Calculated properties

Within PET-MAD-S 1.6 (machine-learned potential), Pb2Si3CGe4 (R3m) is found to have a bulk modulus B_0 of 62 GPa.
Within PBE, orthorhombic C2VW (Pmm2, orthorhombic) is found to have an electronic DOS in a window of about ±0.2 eV centered on the Fermi energy of 0.751 states/eV per atom and a Fermi velocity averaged over the Fermi surface of 2.899 10⁵ m/s.
Within AM05, Mg2TiSiO6 (Cm) (remark: doubtful) is found to have a directionally averaged hole effective mass (harmonic mean) of 4.164 mₑ.
trigonal Ce2O3Y (P-3m1, trigonal) was studied in PBE (remark: doubtful), where its electronic DOS in a window of about ±0.2 eV centered on the Fermi energy equals 1.310 states/eV per atom.
Within rev-vdW-DF2, CrSe2 (P63/mmc) (+1% biaxial strain in the (0001) plane) is found to have a strain perpendicular to the (0001) plane of -0.540 %.
In3AlGa2N6 (P31m) (+1.5% uniaxial strain along [0001]) was studied in GFN1-xTB (tight binding), where its elastic strain energy equals 1.364 meV/atom and its uniaxial stress σ (positive in tension) equals 1.950 GPa.
A two-dimensional crystal of BrGe2P (+1% equibiaxial in-plane strain) was studied in HSEsol, where its IP equals 5.87 eV.
HfZrNbN3 (Imm2) (+0.8% biaxial strain in the (001) plane) was studied in PBE, where its distance from Hf to its farthest first-shell neighbor equals 2.267 Å and its strain perpendicular to the (001) plane equals -0.658 %.
BiPN2Cl4 (Cm) was studied in PBE+D3(BJ), where its atomic volume equals 25.0 A^3/atom.
Within r²SCAN, ScAlN2 (P3m1) (on the lattice of InAlN2) (remark: doubtful) is found to have an effective mass of electrons of 0.88 mₑ.
orthorhombic GeO6Si2 (C222, orthorhombic) (ε_biax = +0.8% in the (001) plane) was studied in BLYP, where its effective mass of electrons equals 1.61 mₑ.
Within PBE, Pd3Ag3Sn2 (Pmm2) (-2.4% biaxial strain in the (100) plane) is found to have an electronic DOS in a window of about ±0.2 eV centered on the Fermi energy of 0.394 states/eV per atom.
Within PBEsol, a two-dimensional crystal of InS (indium monosulfide) (+1.5% in-plane uniaxial strain perpendicular to the shortest lattice vector, other dimensions fixed) is found to have an electron affinity of 4.84 eV.
Within PBE, Ti7CN6 (R-3m) (-1.2% uniaxial strain along [0001]) is found to have an atomic volume of 9.6 A^3/atom.
Within r²SCAN, delta-zirconium dihydride is found to have a Fermi velocity averaged over the Fermi surface of 2.673 10⁵ m/s.
CaHfCo5Ni5 (Cmm2) (-1.2% uniaxial strain along [010]) was studied in PET-OMat-S (machine-learned potential), where its atomic volume equals 13.1 A^3/atom.
Within PBE, cubic C6CdCs2FeN6 (Fm-3m, cubic) is found to have a unit-cell edge length a of 10.81 Å, a density of 3.101 g/cm^3, a mean distance to the closest neighbouring atom of 1.629 Å, a d_min(Cs–first shell) of 3.840 Å and a distance from Cs to its farthest first-shell neighbor of 3.910 Å.
Within SevenNet-0 (machine-learned potential), cubic Mg3O4Zn (Pm-3m, cubic) (at 5 GPa) is found to have an atomic volume of 9.5 A^3/atom.
monoclinic B4Co2FeNi (Pm, monoclinic) (ε_biax = -1.5% in the (100) plane) was studied in PBE, where its distance from Ni to its farthest first-shell neighbor equals 2.146 Å and its strain perpendicular to the (100) plane equals 1.359 %.
Within PBEsol, cubic RuSiV (F-43m, cubic) is found to have a theoretical band gap E_g of 0.00 eV.
Within PBEsol+D4, hexagonal Na3As (sodium arsenide) (P6_3/mmc, hexagonal) is found to have an atomic volume of 24.4 A^3/atom. Experimentally, it has a volume of 25.17 Å³/atom (diffraction).
Within PBEsol, monoclinic GeNi6Pd2Si7 (Pm, monoclinic) (-1.5% axial strain in the [010] direction) is found to have a theoretical band gap E_g of 0.00 eV.
trigonal MgO4Zn3 (P3m1, trigonal) was studied in PBEsol, where its theoretical band gap E_g equals 1.06 eV. Experimentally, Mg0.25Zn0.75O (alloy, wurtzite, P63mc) has a band gap of 3.8 eV (film, 300 K, optical absorption).
orthorhombic AsBrInTl (Fmmm, orthorhombic) was studied in PBE, where its distance from In to its farthest first-shell neighbor equals 3.052 Å.
Within HSE06+D3(BJ), rhombohedral O3ScY (R-3c, rhombohedral) (at the lattice parameters of ScLuO3) is found to have a theoretical minimum direct band gap of 5.179 eV.
tetragonal AgHf2 (I4/mmm, tetragonal) (at 6 GPa) was studied in MACE-MPA-0 (machine-learned potential), where its atomic volume equals 19.7 A^3/atom.
Sn2Ge3Se5 (C2/m) (+1% biaxial strain in the (001) plane) was studied in rev-vdW-DF2, where its atomic volume equals 25.7 A^3/atom.
Within PBE+D3(BJ), As2SeTe2 (R3m) is found to have a wavenumber of the lowest-lying optical phonon at the Brillouin zone centre (negative if imaginary) of 30.07 cm⁻¹.
Within LAK, hexagonal AlBN2 (P-6m2, hexagonal) is found to have a theoretical band gap E_g of 2.61 eV.
monoclinic Al3As2O12Sb (C2, monoclinic) was studied in PBE, where its mean distance d_avg of the 4 nearest atoms from the Sb site equals 1.889 Å.
Within rev-vdW-DF2, cubic CdIn (Pm-3m, cubic) is found to have an atomic volume of 25.1 A^3/atom.
hexagonal AlBNP (P-6m2, hexagonal) (+1% axial strain in the [11-20] direction) was studied in PBE+D3(BJ), where its atomic volume equals 14.1 A^3/atom.